Calculated properties

| crystal | space group | system | method | calculated bandgap energy [eV] | lab value |
|---|---|---|---|---|---|
| HfTa2TiN2 | Pm | - | r²SCAN | 0.00 | - |
| MgIr2In | P4/mmm | - | HSE | 0.00 | - |
| Mg3BN3 | P4/mmm | at 10 GPa | HSE | 1.35 | - |
| TiRhCuSi2 | I-4m2 | on the lattice of ZrRhCuSi2 | HSE12 | 0.00 | - |
| In3AlAs3Sb | Pmm2 | at 1.5 GPa | HSE | 0.60 | - |
| TiAs | P-6m2 | -3% biaxial strain in the (0001) plane, other dimensions held | HSE | 0.00 | unstrained TiAs (P63/mmc): band gap 0 eV (metallic, no gap) |
| SnNI | P4/nmm | on the lattice of CeNI | r2SCAN+D3(BJ) | 0.00 | - |
| Be2MgHgSe4 | I-4 | - | HSE | 2.60 | - |
| Au3TaSSe3 | R3m | - | HSE | 1.24 | - |
| In2AlP3 | C222_1 | - | optB86b-vdW | 1.32 | - |
| Al4As3Sb | Pmm2 | -0.5% biaxial strain in the (001) plane | DD-r2SCANH | 1.59 | - |
| AlSbO4 | P2_1/c | on the lattice of ScSbO4 | HSE | 2.38 | - |